Calculated properties

ScAgO$_{3}$ (space group P6$_{3}$cm, #185), at 2 gigapascals by TPSS → mean atomic volume 12.4 Å³ per atom
In3GaP4 (space group P-43m) by PW91 → mean atomic volume 24.9 Å³ per atom
CoNi2Si6 (space group Immm) by PET-OMat-S (machine-learned potential) → mean atomic volume 13.0 Å³ per atom
PbCdSe$_{2}$ (space group R-3m, #166), at 1 gigapascals by PET-MAD-S 1.6 (machine-learned potential) → mean atomic volume 25.6 Å³ per atom
SbVSe4 (space group P63/mmc), -1.2% biaxial strain in the (0001) plane by PBE+D3(BJ) → mean atomic volume 21.8 Å³ per atom
Fe3Mn (space group Pm-3m) by MACE-MPA-0 (machine-learned potential) → mean atomic volume 11.0 Å³ per atom
TaMoS$_{2}$Se$_{2}$ (space group P3m1, #156) by PBE+D3(BJ) → mean atomic volume 19.3 Å³ per atom
Li$_{4}$In$_{3}$GaSe$_{8}$ (space group R3m, #160), (0001) in-plane biaxial strain of +1% by PET-MAD-S 1.6+D3(BJ) (machine-learned potential) → mean atomic volume 25.2 Å³ per atom
Cu$_{2}$AuIn$_{2}$ (space group P3m1, #156), (10-10) in-plane biaxial strain of +2% by PET-OMAD-S (machine-learned potential) → mean atomic volume 17.9 Å³ per atom
L12 trinickel silicide by DFT (PBEsol) → mean atomic volume 10.4 Å³ per atom
Ba$_{2}$ZrTiO$_{6}$ (space group P4mm, #99), (001) in-plane biaxial strain of -1% by rigid-ion Morse (force field) (remark: doubtful) → mean atomic volume 13.6 Å³ per atom
LiScF4 (space group R-3m) by DFT (PBEsol) → mean atomic volume 11.0 Å³ per atom
WAl$_{2}$NbCo$_{8}$ (space group P3m1, #156) by DFT (PBEsol) → mean atomic volume 11.6 Å³ per atom
cubic perovskite BaNbO$_{3}$ (space group Pm-3m, #221) by PET-OMAD-S (machine-learned potential) → mean atomic volume 13.6 Å³ per atom; vs observed: volume = 13.18 Å³/atom (diffraction)
InGaPSb (space group Pmm2, #25), (100) in-plane biaxial strain of +2.4% by DFT (PBEsol) → mean atomic volume 27.7 Å³ per atom
Hf3ZrO8 (space group Amm2), -1% uniaxial strain along [001] by PET-OMAD-S (machine-learned potential) → mean atomic volume 10.8 Å³ per atom
LaNdBi2 (space group R-3m), +1.5% biaxial strain in the (0001) plane by PET-OMat-S (machine-learned potential) → mean atomic volume 36.2 Å³ per atom
CdHgSeTe (space group P3m1) by Stillinger-Weber (force field) → mean atomic volume 30.7 Å³ per atom
vanadyl arsenate (space group P-1, #2) by PBE+D3(BJ) → mean atomic volume 15.0 Å³ per atom; vs observed: VAsO5 (P21/c): volume = 11.92 Å³/atom (298 K, diffraction)
PtInPb (space group Imma) by PET-OMat-S (machine-learned potential) → mean atomic volume 23.3 Å³ per atom
B2 NdCd by DFT (PBEsol) → mean atomic volume 27.5 Å³ per atom
Cd$_{3}$Zn$_{2}$S$_{5}$ (space group R3m, #160) by DFT (PBE) → mean atomic volume 23.7 Å³ per atom
Ge3C (space group P3m1) by GFN1-xTB (tight binding) → mean atomic volume 18.4 Å³ per atom
fluorite-type CoSi2 (space group Fm-3m), -0.8% biaxial strain in the (110) plane by PET-MAD-S 1.6 (machine-learned potential) → mean atomic volume 12.3 Å³ per atom; vs observed: unstrained CoSi2 (Fm-3m): volume = 12.87 Å³/atom (diffraction)